{"formula": "BaPtAs2O8", "sg": "C2/m", "xc": "DFT-r2SCAN", "remark": "without LO-TO splitting", "highest zone-center phonon frequency [cm⁻¹]": 913}
{"formula": "SiGe", "sg": "Imm2", "xc": "Tersoff (force field)", "remark": "without LO-TO splitting", "highest zone-center phonon frequency [cm⁻¹]": 513, "measured": "Si0.5Ge0.5 (diamond-type random alloy, Fd-3m): highest zone-centre phonon 490 cm⁻¹ (film, 300 K, Raman scattering)"}
{"formula": "FeBaTeO6", "sg": "P312", "xc": "DFT-r2SCAN", "remark": "without LO-TO splitting", "highest zone-center phonon frequency [cm⁻¹]": 691}
{"formula": "VLuN2", "sg": "P6_3/mmc", "case": "lattice parameters set to LuNbN2 values", "xc": "DFT-r2SCAN", "remark": "without LO-TO splitting", "highest zone-center phonon frequency [cm⁻¹]": 627}
{"formula": "Zn4HgTe5", "sg": "I-4m2", "case": "under 8 GPa pressure", "xc": "SevenNet-0 (machine-learned potential)", "remark": "without LO-TO splitting", "highest zone-center phonon frequency [cm⁻¹]": 205}
{"formula": "TaHfAlO6", "sg": "P4_2nm", "xc": "DFT-r2SCAN", "remark": "without LO-TO splitting", "highest zone-center phonon frequency [cm⁻¹]": 851}
{"formula": "AuIr5", "sg": "P4/mmm", "xc": "DFT-PBEsol", "remark": "without LO-TO splitting", "highest zone-center phonon frequency [cm⁻¹]": 202}
{"formula": "ZrNbSb", "sg": "I4/mmm", "case": "+2% biaxial strain in the (100) plane, other dimensions held", "xc": "DFT-r2SCAN", "remark": "without LO-TO splitting", "highest zone-center phonon frequency [cm⁻¹]": 227}
{"formula": "YRa2AsO6", "sg": "Fm-3m", "xc": "DFT-r2SCAN", "remark": "without LO-TO splitting", "highest zone-center phonon frequency [cm⁻¹]": 694}
{"formula": "Pb4SSe2Te", "sg": "C2/m", "xc": "DFT-PBEsol", "remark": "without LO-TO splitting", "highest zone-center phonon frequency [cm⁻¹]": 174}
{"formula": "PdCo3Ni2", "sg": "P-6m2", "case": "ε_biax = -1.5% in the (11-20) plane", "xc": "EAM (force field)", "remark": "without LO-TO splitting", "highest zone-center phonon frequency [cm⁻¹]": 320}
{"formula": "Ba2MgCd3Ge4", "sg": "C222", "case": "+1% biaxial strain in the (001) plane", "xc": "DFT-r2SCAN", "remark": "without LO-TO splitting", "highest zone-center phonon frequency [cm⁻¹]": 235}
{"formula": "MnBaSb", "sg": "P4/nmm", "xc": "SevenNet-0 (machine-learned potential)", "remark": "not the ground state; without LO-TO splitting", "highest zone-center phonon frequency [cm⁻¹]": 151}
{"formula": "ZrAuCd4", "sg": "P6/mmm", "case": "on the lattice of ZrAuZn4", "xc": "DFT-PBEsol", "remark": "without LO-TO splitting", "highest zone-center phonon frequency [cm⁻¹]": 295}
{"formula": "GaIrGe", "sg": "F-43m", "xc": "DFT-r2SCAN", "remark": "without LO-TO splitting", "highest zone-center phonon frequency [cm⁻¹]": 173}
{"formula": "PbCsCO3F", "sg": "P-6m2", "case": "under biaxial strain of +1.5% in the (0001) plane, other dimensions fixed", "xc": "DFT-HSE06", "remark": "without LO-TO splitting", "highest zone-center phonon frequency [cm⁻¹]": 1456, "measured": "unstrained PbCsCO3F (P-6m2): highest zone-centre phonon 1407 cm⁻¹ (vibrational spectroscopy)"}